{"compound": "AgScSrSSe2", "space_group": "Cmcm", "method": "GW (G₀W₀@HSE06)", "calculated lowest direct bandgap [eV]": 2.741}
{"compound": "ordered InP0.6As0.4", "space_group": "C2", "method": "r²SCAN+D3(BJ)", "calculated lowest direct bandgap [eV]": 0.622, "expt.": "InP0.6As0.4 (alloy, F-43m): band gap = 0.93 eV (film, 4 K, photoluminescence)"}
{"compound": "Sn7STe6", "space_group": "C2/m", "system": "on the lattice of Pb7STe6", "method": "mBJ", "calculated lowest direct bandgap [eV]": 0.485}
{"compound": "OsP4", "space_group": "C2221", "method": "HSE06", "calculated lowest direct bandgap [eV]": 1.800, "hole effective mass (harmonic mean over directions) [m_e]": 0.373, "expt.": "OsP4 (h, triclinic, P-1): band gap = 0.6 eV (powder, 450 to 500 K, thermal gap, twice the resistivity activation energy, resistivity vs temperature)"}